LiNbO3-type TiZnO<sub>3</sub> in R3c (+2.25% shear strain between [0001] and [1-100]) was studied in DFT-PBEsol, where its calculated VBM–CBM gap equals 2.8 eV. Experimentally, unstrained TiZnO3 (R-3) has a band gap of 3.1 eV. Ti<sub>5</sub>Mo<sub>4</sub> intermetallic in P-3m1 was studied in DFT-r2SCAN, where its a-axis length equals 4.586 Å, its c lattice constant equals 7.946 Å, its crystal density equals 7.151 g/cc, its average nearest-neighbour interatomic distance equals 2.528 Å, its shortest Ti–neighbor distance in the first coordination shell equals 2.511 Å and its d<sub>max</sub> from Ti to its first coordination shell equals 3.248 Å. sodium indium oxide (NaInO<sub>2</sub>) in R-3m was studied in mBJ, where its calculated VBM–CBM gap equals 4.3 eV. When NaInO2 (R-3m) is measured, the band gap is 3.85 eV (powder, diffuse reflectance). α-MoB<sub>2</sub> in P6/mmm was studied in r²SCAN+D3(BJ), where its calculated VBM–CBM gap equals 0.0 eV. Measurements on it find a band gap of 0 eV (hexagonal, metallic, no gap). strontium tin oxide (SrSnO<sub>3</sub>) in Imma (+2% biaxial strain in the (100) plane, other dimensions held) was studied in DFT-PBEsol, where its median energy of optical excitations equals 7.715 eV, its E<sub>strain</sub> equals 11.14 meV atom⁻¹ and its average in-plane normal stress (+ tensile, − compressive) equals 6.750 GPa. Within TASK, RbKNaSb in P-3m1 is found to have a CBM effective mass of 0.27 m_0. Ga3Al2N4As in Cm was studied in SevenNet-0 (machine-learned potential), where its cell volume per atom equals 13 Å³/atom. Fe<sub>3</sub>Ga intermetallic in Immm was studied in DFT-r2SCAN, where its calculated VBM–CBM gap equals 0.0 eV. iridium oxide (IrO<sub>2</sub>) in Pa-3 was studied in DFT-r2SCAN, where its cell volume per atom equals 10 Å³/atom. When IrO2 (P42/mnm) is measured, the volume is 10.68 Å³/atom (diffraction). Within DFT-HSE06, lead yttrium molybdenum oxide (Pb<sub>3</sub>Y<sub>2</sub>MoO<sub>9</sub>) in P-3m1 is found to have a calculated VBM–CBM gap of 3.2 eV. Within GAM, ZnCd<sub>5</sub>S<sub>4</sub>Te<sub>2</sub> in P3m1 is found to have a single-crystal elastic constant C44 of 13.09 GPa, a polycrystalline Poisson's ratio ν (Hill average) of 0.347, a longitudinal acoustic velocity (polycrystalline average) of 3.502 km s⁻¹, a transverse sound velocity v<sub>t</sub> of the polycrystalline aggregate of 1.694 km s⁻¹ and a θ<sub>D</sub> from the mean sound velocity of 183.4 K. wolframite-type VInO<sub>4</sub> (+0.8% biaxial strain in the (001) plane) was studied in PET-OMAD-S (machine-learned potential), where its E<sub>strain</sub> equals 1.132 meV atom⁻¹ and its average in-plane normal stress (+ tensile, − compressive) equals 2.052 GPa.